Relaxed structures from a DFT study of I on Si's site in MoSi2 (P6222)

They can include metastable forms and reference structures, such as a clean host or a free molecule. Learned potentials proposed many of the starting structures, and made any amorphous part.

A periodic cell (IMo24Si47, charge +2, net moment 1 μB), relaxed in DD-RSH-CAM with forces of up to 0.11 eV/Å left:
72
Lattice="0 -7.9397 -6.5772 0 -7.9397 6.5772 -9.1679 0 -6.5772" pbc="T T T"
Si -8.031 -8.609 -10.943
Mo -8.027 -9.923 -8.768
Si -5.714 -8.589 -8.768
Si -8.047 -7.285 -8.763
Mo -5.726 -5.948 -8.766
Si -8 -4.62 -8.759
I -9.16 -14.572 -6.593
Si -6.772 -13.147 -6.57
Si -6.862 -10.591 -6.582
Si -4.598 -9.238 -6.586
Mo -6.877 -7.941 -6.578
Mo -2.333 -7.943 -6.575
Si -9.163 -6.649 -6.58
Si -4.591 -6.645 -6.582
Si -6.88 -5.268 -6.584
Mo -4.595 -3.958 -6.567
Si -6.859 -2.668 -6.581
Si -5.697 -15.23 -4.372
Si -5.726 -12.549 -4.361
Si -7.996 -11.265 -4.379
Si -3.418 -11.249 -4.388
Mo -5.726 -9.92 -4.389
Mo -1.152 -9.928 -4.383
Si -8.038 -8.632 -4.435
Si -3.479 -8.607 -4.385
Si -5.716 -7.29 -4.396
Mo -3.434 -5.957 -4.382
Mo -8.019 -5.95 -4.413
Si -5.749 -4.615 -4.387
Si -1.181 -4.612 -4.356
Si -8.004 -3.312 -4.389
Si -3.432 -3.311 -4.381
Mo -5.734 -1.98 -4.383
Mo -7.989 -13.871 -4.333
Si -1.233 -7.346 -4.228
Si -7.941 -7.347 -2.361
Si -3.478 -15.228 -2.204
Mo -1.175 -13.881 -2.242
Si -3.439 -12.553 -2.213
Si -5.756 -11.253 -2.191
Si -1.182 -11.26 -2.2
Mo -8.027 -9.921 -2.203
Mo -3.441 -9.927 -2.19
Si -5.681 -8.608 -2.192
Si -3.46 -7.289 -2.183
Mo -5.734 -5.959 -2.202
Mo -1.156 -5.948 -2.169
Si -7.98 -4.603 -2.224
Si -3.416 -4.62 -2.188
Si -5.746 -3.316 -2.193
Si -1.175 -3.317 -2.191
Mo -3.437 -1.984 -2.199
Si -1.129 -8.629 -2.148
Si -2.406 -13.153 -0.015
Mo -0.004 -11.905 -0.003
Si -2.287 -10.595 0.001
Si -4.577 -9.244 0.009
Si -0.008 -9.231 -0.008
Mo -6.837 -7.958 0.001
Mo -2.287 -7.943 0.011
Si -4.564 -6.645 0.002
Si -2.303 -5.271 0.002
Mo -4.574 -3.963 0.002
Mo -0.002 -3.967 0.006
Si -2.3 -2.671 -0.002
Si -0.013 -1.46 -0.001
Mo -1.141 -9.927 2.18
Si -3.45 -8.589 2.194
Si -1.13 -7.287 2.184
Mo -3.445 -5.949 2.186
Si -1.168 -4.619 2.18
Si -1.138 -8.612 4.365

A periodic cell (IMo24Si47, charge +1, net moment 2 μB), relaxed in DD-RSH-CAM:
72
Lattice="0 -7.9397 -6.5772 0 -7.9397 6.5772 -9.1679 0 -6.5772" pbc="T T T"
Si -8.026 -8.596 -10.948
Mo -8.026 -9.923 -8.778
Si -5.712 -8.587 -8.774
Si -8.053 -7.291 -8.755
Mo -5.723 -5.95 -8.758
Si -7.994 -4.613 -8.752
Si -6.775 -13.153 -6.557
Mo -4.577 -11.898 -6.578
Si -6.86 -10.591 -6.583
Si -4.596 -9.239 -6.589
Mo -6.876 -7.943 -6.581
Mo -2.322 -7.946 -6.588
Si -9.163 -6.653 -6.577
Si -4.584 -6.645 -6.582
Si -6.878 -5.267 -6.582
Mo -4.59 -3.955 -6.561
Si -6.857 -2.667 -6.582
Mo -9.158 -11.887 -6.548
Si -5.719 -15.217 -4.38
Si -5.728 -12.551 -4.356
Si -7.991 -11.262 -4.372
Si -3.422 -11.25 -4.387
Mo -5.722 -9.918 -4.389
Mo -1.156 -9.927 -4.389
Si -8.036 -8.632 -4.436
Si -3.473 -8.606 -4.386
Si -5.712 -7.29 -4.394
Mo -8.016 -5.951 -4.417
Mo -3.43 -5.959 -4.382
Si -5.75 -4.614 -4.386
Si -8.002 -3.313 -4.388
Si -3.428 -3.314 -4.382
Mo -5.734 -1.981 -4.381
Mo -8.005 -13.861 -4.286
Si -1.175 -4.616 -4.347
Si -1.217 -7.335 -4.223
Si -7.953 -7.349 -2.362
Mo -1.179 -13.907 -2.282
Si -3.479 -15.228 -2.213
Si -3.44 -12.557 -2.214
Si -5.755 -11.251 -2.189
Si -1.176 -11.268 -2.195
Mo -8.027 -9.935 -2.208
Mo -3.442 -9.931 -2.191
Si -5.682 -8.613 -2.19
Si -3.46 -7.289 -2.182
Mo -5.733 -5.951 -2.206
Mo -1.167 -5.948 -2.151
Si -7.99 -4.602 -2.212
Si -3.418 -4.619 -2.188
Si -5.751 -3.315 -2.193
Si -1.175 -3.32 -2.191
Mo -3.44 -1.988 -2.201
Si -1.132 -8.634 -2.149
I -0.004 -14.561 -0.026
Si -2.397 -13.152 -0.019
Si -2.285 -10.594 0.002
Si -4.58 -9.243 0.007
Si -0.007 -9.235 -0.01
Mo -6.81 -7.965 -0.024
Mo -2.289 -7.95 0.009
Si -4.569 -6.647 0.001
Si -2.307 -5.268 0.002
Mo 0 -3.965 0.009
Si -2.299 -2.671 -0.004
Si -0.007 -1.454 -0.004
Mo -1.145 -9.926 2.183
Si -3.459 -8.587 2.191
Si -1.137 -7.297 2.179
Mo -3.454 -5.941 2.176
Si -1.175 -4.616 2.176
Si -1.132 -8.615 4.36

A periodic cell (IMo24Si47, charge -1), relaxed in DD-RSH-CAM:
72
Lattice="0 -7.9397 -6.5772 0 -7.9397 6.5772 -9.1679 0 -6.5772" pbc="T T T"
Si -8.04 -8.578 -10.981
Mo -8.015 -9.933 -8.812
Si -5.703 -8.589 -8.793
Si -8.055 -7.305 -8.766
Mo -5.697 -5.945 -8.751
Si -7.979 -4.617 -8.752
Si -6.786 -13.142 -6.551
Si -6.852 -10.582 -6.586
Si -9.164 -9.251 -6.599
Si -4.591 -9.234 -6.596
Mo -6.869 -7.957 -6.6
Mo -2.326 -7.932 -6.601
Si -9.156 -6.666 -6.59
Si -4.567 -6.649 -6.591
Si -6.866 -5.266 -6.594
Mo -9.164 -3.969 -6.581
Mo -4.58 -3.954 -6.562
Si -6.853 -2.668 -6.594
Mo -9.103 -11.836 -6.439
Mo -7.991 -5.969 -4.452
Si -5.723 -15.21 -4.395
Si -5.712 -12.551 -4.362
Si -7.951 -11.256 -4.355
Si -3.417 -11.246 -4.396
Mo -5.698 -9.903 -4.388
Mo -1.152 -9.947 -4.4
Si -8.028 -8.641 -4.445
Si -3.446 -8.609 -4.395
Si -5.707 -7.288 -4.401
Mo -3.422 -5.961 -4.388
Si -5.748 -4.616 -4.391
Si -7.998 -3.325 -4.397
Si -3.422 -3.316 -4.386
Mo -5.728 -1.979 -4.394
Si -1.175 -7.327 -4.255
Si -1.159 -4.631 -4.335
Mo -7.972 -13.84 -4.243
Si -7.975 -7.366 -2.379
Si -3.478 -15.235 -2.239
Si -3.417 -12.566 -2.231
Si -5.737 -11.251 -2.194
Si -1.148 -11.307 -2.186
Mo -8.027 -9.956 -2.218
Mo -3.43 -9.935 -2.192
Si -5.677 -8.611 -2.196
Si -1.125 -8.649 -2.17
Si -3.454 -7.29 -2.191
Mo -5.724 -5.949 -2.215
Si -8.029 -4.611 -2.197
Si -3.419 -4.62 -2.196
Si -5.761 -3.318 -2.2
Si -1.171 -3.325 -2.198
Mo -3.443 -1.991 -2.2
Mo -1.172 -5.957 -2.147
I -0.037 -14.48 -0.123
Mo -6.804 -7.978 -0.051
Si -2.384 -13.147 -0.028
Si -2.269 -10.601 -0.001
Si -4.583 -9.246 -0.001
Mo -2.282 -7.963 -0.007
Si -4.579 -6.648 -0.016
Si -2.307 -5.271 -0.01
Mo -4.578 -3.95 -0.014
Si -2.296 -2.675 -0.011
Si -0.001 -1.433 -0.012
Si -1.128 -7.338 2.141
Mo -3.481 -5.936 2.146
Si -1.183 -4.618 2.148
Mo -1.165 -9.925 2.19
Si -3.454 -8.59 2.179
Mo -1.171 -6.037 4.159
Si -1.108 -8.625 4.352

A periodic cell (IMo24Si47, charge -2, net moment 1 μB), relaxed in DD-RSH-CAM with forces of up to 0.11 eV/Å left:
72
Lattice="0 -7.9397 -6.5772 0 -7.9397 6.5772 -9.1679 0 -6.5772" pbc="T T T"
Si -8.034 -8.577 -10.995
Mo -8.014 -9.937 -8.811
Si -5.697 -8.591 -8.794
Si -8.054 -7.312 -8.768
Mo -5.697 -5.949 -8.754
Si -7.986 -4.617 -8.751
Si -6.852 -10.588 -6.585
Si -9.166 -9.256 -6.604
Si -4.589 -9.242 -6.597
Mo -6.872 -7.963 -6.603
Si -9.158 -6.67 -6.596
Si -4.572 -6.657 -6.591
Si -6.865 -5.268 -6.6
Mo -4.588 -3.958 -6.567
Si -6.854 -2.672 -6.601
Si -6.799 -13.148 -6.549
Mo -2.364 -7.97 -6.543
Mo -9.096 -11.84 -6.427
Mo -7.981 -5.976 -4.464
Si -5.74 -15.212 -4.408
Si -5.717 -12.56 -4.364
Si -7.954 -11.258 -4.351
Si -3.42 -11.253 -4.4
Mo -1.136 -9.957 -4.394
Mo -5.71 -9.909 -4.386
Si -8.035 -8.645 -4.448
Si -3.454 -8.615 -4.39
Si -5.716 -7.291 -4.404
Mo -3.432 -5.957 -4.383
Si -5.748 -4.622 -4.394
Si -7.998 -3.327 -4.401
Si -3.426 -3.32 -4.389
Mo -5.73 -1.983 -4.389
Si -1.171 -7.326 -4.269
Si -1.164 -4.636 -4.333
Mo -7.98 -13.838 -4.231
Si -7.976 -7.368 -2.386
Si -3.465 -15.234 -2.219
Si -3.409 -12.577 -2.236
Si -5.739 -11.256 -2.197
Si -1.143 -11.315 -2.192
Mo -8.041 -9.956 -2.226
Mo -3.431 -9.94 -2.2
Si -5.676 -8.618 -2.203
Si -1.123 -8.648 -2.18
Si -3.459 -7.297 -2.195
Mo -5.73 -5.952 -2.215
Si -8.034 -4.617 -2.202
Si -3.425 -4.624 -2.199
Si -5.766 -3.321 -2.205
Si -1.176 -3.321 -2.2
Mo -3.444 -1.999 -2.212
Mo -1.176 -5.964 -2.147
I -0.04 -14.459 -0.147
Mo -6.792 -8.005 -0.082
Si -2.391 -13.159 -0.031
Si -2.272 -10.61 -0.008
Si -4.588 -9.256 -0.006
Mo -2.283 -7.971 -0.016
Si -4.583 -6.658 -0.018
Si -2.312 -5.27 -0.016
Mo -4.577 -3.952 -0.013
Mo -0.001 -3.969 -0.01
Si -2.302 -2.676 -0.011
Si -0.009 -1.429 -0.013
Si -1.127 -7.348 2.127
Mo -3.484 -5.941 2.136
Si -1.178 -4.618 2.135
Mo -1.174 -9.926 2.183
Si -3.46 -8.59 2.178
Mo -1.17 -6.025 4.117
Si -1.131 -8.617 4.357

A periodic cell (IMo24Si47, net moment 1 μB), relaxed in DD-RSH-CAM:
72
Lattice="0 -7.9397 -6.5772 0 -7.9397 6.5772 -9.1679 0 -6.5772" pbc="T T T"
Si -8.034 -8.598 -10.97
Mo -8.019 -9.924 -8.79
Si -5.714 -8.592 -8.785
Si -8.059 -7.3 -8.761
Mo -5.717 -5.957 -8.761
Si -7.997 -4.617 -8.751
Si -6.778 -13.177 -6.561
Mo -9.167 -11.885 -6.581
Si -6.862 -10.602 -6.591
Si -4.597 -9.245 -6.597
Mo -6.879 -7.952 -6.589
Mo -2.351 -7.967 -6.598
Si -9.167 -6.666 -6.582
Si -4.585 -6.657 -6.589
Si -6.879 -5.276 -6.59
Mo -4.594 -3.964 -6.565
Si -6.856 -2.68 -6.597
Si -5.729 -15.221 -4.398
Si -5.738 -12.56 -4.362
Si -7.99 -11.275 -4.379
Si -3.421 -11.26 -4.398
Mo -1.151 -9.957 -4.394
Mo -5.721 -9.924 -4.392
Si -8.044 -8.639 -4.439
Si -3.469 -8.618 -4.399
Si -5.711 -7.303 -4.401
Mo -8.014 -5.967 -4.422
Mo -3.429 -5.963 -4.388
Si -5.751 -4.619 -4.393
Si -1.174 -4.633 -4.355
Si -8.002 -3.319 -4.396
Si -3.426 -3.324 -4.386
Mo -5.734 -1.989 -4.387
Mo -8.004 -13.837 -4.244
Si -1.211 -7.343 -4.234
Si -7.947 -7.365 -2.355
Mo -1.179 -13.899 -2.279
Si -3.483 -15.238 -2.216
Si -3.442 -12.566 -2.22
Si -5.76 -11.261 -2.198
Si -1.177 -11.272 -2.208
Mo -8.05 -9.953 -2.226
Mo -3.439 -9.942 -2.2
Si -5.676 -8.629 -2.204
Si -1.129 -8.642 -2.163
Si -3.459 -7.3 -2.19
Mo -5.723 -5.959 -2.221
Si -7.981 -4.611 -2.222
Si -3.422 -4.632 -2.195
Si -5.75 -3.323 -2.201
Si -1.176 -3.331 -2.199
Mo -3.443 -1.999 -2.209
Mo -1.182 -5.963 -2.15
Mo -6.782 -8.001 -0.068
I -0.008 -14.571 -0.037
Si -2.395 -13.162 -0.023
Si -2.288 -10.606 -0.007
Si -4.58 -9.254 -0.003
Si -0.007 -9.247 -0.022
Mo -2.285 -7.962 0.005
Si -4.569 -6.662 -0.006
Si -2.311 -5.28 -0.003
Mo -4.581 -3.974 -0.007
Mo -0.006 -3.978 0.004
Si -2.304 -2.683 -0.011
Si -0.005 -1.463 -0.007
Mo -1.148 -9.937 2.171
Si -3.462 -8.596 2.184
Si -1.131 -7.311 2.178
Mo -3.45 -5.954 2.175
Si -1.174 -4.628 2.17
Si -1.131 -8.626 4.366

A periodic cell (IMo24Si47, charge +1), relaxed in DD-RSH-CAM:
72
Lattice="0 -7.9397 -6.5772 0 -7.9397 6.5772 -9.1679 0 -6.5772" pbc="T T T"
Si -8.045 -8.613 -10.956
Mo -8.018 -9.924 -8.772
Si -5.717 -8.597 -8.769
Si -8.051 -7.295 -8.766
Mo -5.724 -5.954 -8.765
Si -8.001 -4.63 -8.758
I -9.162 -14.57 -6.598
Si -6.773 -13.163 -6.57
Si -6.861 -10.601 -6.583
Si -4.598 -9.24 -6.585
Mo -6.878 -7.952 -6.579
Mo -2.355 -7.951 -6.575
Si -9.165 -6.663 -6.58
Si -4.592 -6.654 -6.582
Si -6.881 -5.277 -6.585
Mo -4.598 -3.968 -6.563
Si -6.858 -2.68 -6.586
Si -5.692 -15.239 -4.372
Si -5.731 -12.555 -4.362
Si -7.992 -11.278 -4.379
Si -3.417 -11.257 -4.389
Mo -1.148 -9.956 -4.38
Mo -5.723 -9.924 -4.387
Si -8.044 -8.64 -4.431
Si -3.474 -8.62 -4.387
Si -5.714 -7.302 -4.395
Mo -8.018 -5.963 -4.413
Mo -3.436 -5.961 -4.381
Si -5.751 -4.62 -4.387
Si -1.178 -4.627 -4.356
Si -8.004 -3.32 -4.388
Si -3.432 -3.32 -4.377
Mo -5.731 -1.988 -4.383
Mo -7.986 -13.862 -4.302
Si -1.227 -7.357 -4.233
Si -7.939 -7.363 -2.351
Mo -1.178 -13.884 -2.255
Si -3.478 -15.237 -2.204
Si -3.44 -12.561 -2.213
Si -5.759 -11.261 -2.193
Si -1.185 -11.27 -2.201
Mo -8.043 -9.943 -2.21
Mo -3.441 -9.937 -2.189
Si -5.681 -8.621 -2.19
Si -1.126 -8.64 -2.154
Si -3.46 -7.3 -2.184
Mo -5.725 -5.966 -2.206
Mo -1.165 -5.96 -2.161
Si -7.978 -4.612 -2.224
Si -3.415 -4.63 -2.188
Si -5.747 -3.325 -2.193
Si -1.175 -3.328 -2.192
Mo -3.438 -1.992 -2.196
Si -2.402 -13.163 -0.016
Mo -0.007 -11.9 -0.013
Si -2.288 -10.606 0
Si -4.578 -9.254 0.008
Si -0.009 -9.24 -0.012
Mo -6.812 -7.986 -0.007
Mo -2.283 -7.953 0.013
Si -4.562 -6.655 0.003
Si -2.304 -5.282 0.004
Mo -4.577 -3.977 0
Mo -0.004 -3.982 0.006
Si -2.302 -2.682 -0.001
Si -0.009 -1.468 0.005
Mo -1.145 -9.936 2.178
Si -3.449 -8.599 2.195
Si -1.126 -7.303 2.188
Mo -3.444 -5.959 2.189
Si -1.168 -4.629 2.179
Si -1.131 -8.623 4.378

A periodic cell (IMo24Si47, charge -1, net moment 2 μB), relaxed in DD-RSH-CAM with forces of up to 0.11 eV/Å left:
72
Lattice="0 -7.9397 -6.5772 0 -7.9397 6.5772 -9.1679 0 -6.5772" pbc="T T T"
Si -8.033 -8.573 -10.966
Mo -8.02 -9.929 -8.794
Si -5.701 -8.586 -8.777
Si -8.057 -7.303 -8.748
Mo -5.7 -5.945 -8.74
Si -7.985 -4.608 -8.736
Mo -4.575 -11.886 -6.572
Si -6.855 -10.584 -6.574
Si -4.59 -9.242 -6.587
Mo -6.875 -7.952 -6.588
Mo -2.354 -7.969 -6.551
Si -9.162 -6.66 -6.579
Si -4.579 -6.648 -6.577
Si -6.87 -5.261 -6.583
Mo -4.594 -3.953 -6.555
Si -6.86 -2.664 -6.582
Si -6.799 -13.138 -6.541
Mo -9.101 -11.859 -6.459
Si -5.741 -15.207 -4.382
Si -3.423 -11.245 -4.387
Mo -5.721 -9.902 -4.375
Mo -1.149 -9.937 -4.386
Si -8.038 -8.637 -4.441
Si -3.461 -8.603 -4.379
Si -5.717 -7.287 -4.394
Mo -7.994 -5.963 -4.439
Mo -3.43 -5.955 -4.374
Si -5.75 -4.615 -4.382
Si -7.999 -3.319 -4.388
Si -3.425 -3.319 -4.379
Mo -5.735 -1.977 -4.379
Si -5.722 -12.552 -4.35
Si -7.969 -11.253 -4.343
Si -1.161 -4.635 -4.329
Mo -7.981 -13.838 -4.222
Si -1.179 -7.319 -4.243
Mo -1.182 -13.948 -2.393
Si -7.977 -7.351 -2.378
Si -3.477 -15.23 -2.208
Si -3.424 -12.568 -2.22
Si -1.156 -11.285 -2.186
Si -5.747 -11.246 -2.185
Mo -8.033 -9.929 -2.206
Mo -3.442 -9.926 -2.187
Si -5.68 -8.604 -2.191
Si -1.131 -8.635 -2.16
Si -3.461 -7.291 -2.181
Mo -5.738 -5.951 -2.201
Si -8.021 -4.606 -2.198
Si -3.428 -4.621 -2.185
Si -5.763 -3.314 -2.193
Si -1.179 -3.322 -2.189
Mo -3.443 -1.996 -2.206
Mo -1.178 -5.953 -2.133
I -0.021 -14.505 -0.117
Mo -6.82 -7.977 -0.051
Si -2.395 -13.15 -0.023
Si -2.279 -10.605 0.006
Si -0.001 -9.255 -0.017
Si -4.588 -9.249 0.008
Mo -2.289 -7.962 0.006
Si -4.583 -6.651 -0.002
Si -2.315 -5.261 -0.001
Mo -0.006 -3.962 0.007
Si -2.303 -2.672 -0.003
Si -0.017 -1.436 0.002
Mo -1.159 -9.928 2.192
Si -3.466 -8.587 2.191
Si -1.134 -7.329 2.151
Mo -3.478 -5.94 2.151
Si -1.182 -4.612 2.159
Si -1.141 -8.614 4.36

A periodic cell (IMo24Si47, charge -3, net moment 2 μB), relaxed in DD-RSH-CAM with forces of up to 0.15 eV/Å left:
72
Lattice="0 -7.9397 -6.5772 0 -7.9397 6.5772 -9.1679 0 -6.5772" pbc="T T T"
Si -8.011 -8.585 -10.939
Mo -8.007 -5.994 -10.646
Mo -7.988 -9.908 -8.791
Si -5.697 -8.574 -8.776
Si -8.057 -7.341 -8.693
Mo -5.676 -5.929 -8.719
Si -7.99 -4.595 -8.699
Si -6.769 -13.145 -6.583
Mo -4.581 -11.882 -6.59
Si -6.883 -10.595 -6.588
Si -4.586 -9.232 -6.597
Mo -6.874 -7.954 -6.572
Si -4.555 -6.648 -6.577
Si -6.858 -5.259 -6.574
Si -6.851 -2.657 -6.595
Mo -2.348 -7.968 -6.53
I -9.091 -14.455 -6.436
Si -5.741 -15.209 -4.388
Si -5.768 -12.569 -4.357
Si -8.05 -11.313 -4.396
Si -3.441 -11.244 -4.403
Mo -5.741 -9.917 -4.394
Mo -1.139 -9.924 -4.375
Si -8.037 -8.631 -4.412
Si -3.479 -8.594 -4.395
Si -5.71 -7.283 -4.398
Mo -7.984 -5.953 -4.443
Mo -3.418 -5.929 -4.389
Si -5.736 -4.597 -4.389
Si -1.113 -4.617 -4.384
Si -7.989 -3.308 -4.386
Si -3.396 -3.309 -4.385
Mo -5.723 -1.971 -4.384
Si -1.19 -7.329 -4.198
Mo -1.217 -13.818 -2.373
Si -8.009 -7.325 -2.319
Si -3.432 -15.191 -2.191
Si -3.45 -12.547 -2.226
Si -5.759 -11.235 -2.202
Si -1.231 -11.239 -2.246
Mo -8.049 -9.948 -2.216
Mo -3.465 -9.898 -2.222
Si -5.693 -8.603 -2.219
Si -3.457 -7.271 -2.187
Mo -5.71 -5.937 -2.228
Si -8.001 -4.617 -2.249
Si -3.417 -4.611 -2.191
Si -5.752 -3.301 -2.198
Si -1.17 -3.312 -2.189
Mo -3.441 -1.968 -2.203
Si -1.125 -8.632 -2.14
Mo -1.203 -5.96 -2.108
Mo -0.084 -11.808 -0.179
Si -2.36 -13.134 -0.061
Mo -6.775 -7.99 -0.092
Mo -4.592 -11.875 0.018
Si -2.298 -10.568 -0.024
Si -0.016 -9.257 -0.001
Si -4.582 -9.242 -0.007
Mo -2.289 -7.955 0.027
Si -4.582 -6.654 -0.007
Si -0.001 -6.655 0.016
Si -2.32 -5.241 0.007
Mo 0.001 -3.949 0.023
Si -2.294 -2.65 -0.002
Si -0.007 -1.404 -0.005
Mo -3.479 -5.926 2.145
Mo -1.146 -9.921 2.2
Si -3.476 -8.568 2.199
Si -1.122 -7.303 2.181
Si -1.184 -4.596 2.159
Si -1.114 -8.564 4.41

A periodic cell (IMo24Si47, charge -3), relaxed in DD-RSH-CAM with forces of up to 0.11 eV/Å left:
72
Lattice="0 -7.9397 -6.5772 0 -7.9397 6.5772 -9.1679 0 -6.5772" pbc="T T T"
Si -7.998 -8.571 -10.931
Mo -8.034 -5.98 -10.574
Mo -7.991 -9.907 -8.788
Si -5.706 -8.557 -8.782
Si -8.063 -7.349 -8.657
Mo -5.683 -5.926 -8.693
Si -7.992 -4.572 -8.664
Si -6.748 -13.146 -6.61
Mo -4.589 -11.886 -6.585
Si -6.877 -10.591 -6.587
Si -4.573 -9.224 -6.6
Mo -6.873 -7.952 -6.559
Mo -2.339 -7.97 -6.575
Si -4.547 -6.645 -6.577
Si -6.861 -5.258 -6.559
Si -6.846 -2.646 -6.599
I -9.003 -14.434 -6.409
Si -5.818 -15.186 -4.424
Si -5.789 -12.588 -4.358
Si -8.059 -11.322 -4.385
Si -3.445 -11.25 -4.399
Mo -5.732 -9.917 -4.402
Mo -1.143 -9.924 -4.379
Si -8.042 -8.634 -4.413
Si -3.461 -8.589 -4.407
Si -5.702 -7.286 -4.406
Mo -8.003 -5.948 -4.43
Mo -3.402 -5.933 -4.402
Si -5.735 -4.589 -4.392
Si -1.097 -4.623 -4.371
Si -7.997 -3.29 -4.389
Si -3.389 -3.308 -4.385
Mo -5.734 -1.959 -4.387
Si -1.177 -7.309 -4.194
Mo -1.206 -13.854 -2.33
Si -8.009 -7.327 -2.326
Mo -5.692 -5.937 -2.253
Si -7.986 -4.613 -2.257
Si -3.452 -15.199 -2.207
Si -3.461 -12.556 -2.218
Si -5.757 -11.245 -2.205
Si -1.223 -11.243 -2.247
Mo -8.055 -9.954 -2.232
Mo -3.459 -9.912 -2.224
Si -5.679 -8.618 -2.248
Si -3.446 -7.273 -2.189
Si -3.42 -4.617 -2.197
Si -5.742 -3.297 -2.204
Si -1.174 -3.31 -2.189
Mo -3.445 -1.979 -2.208
Si -1.131 -8.629 -2.144
Mo -1.215 -5.958 -2.084
Mo -0.056 -11.81 -0.194
Mo -6.78 -8.004 -0.184
Si -2.337 -13.134 -0.042
Mo -4.58 -11.869 0.026
Si -2.293 -10.566 -0.022
Si -4.591 -9.251 -0.019
Si -0.015 -9.255 -0.004
Mo -2.297 -7.965 0.029
Si -4.591 -6.668 -0.016
Si -0.012 -6.649 0.032
Si -2.333 -5.24 0.012
Mo -0.008 -3.941 0.031
Si -2.299 -2.643 -0.007
Si -0.005 -1.394 -0.006
Mo -3.488 -5.933 2.146
Mo -1.148 -9.925 2.198
Si -3.496 -8.57 2.195
Si -1.134 -7.311 2.19
Si -1.198 -4.608 2.172
Si -1.113 -8.567 4.412
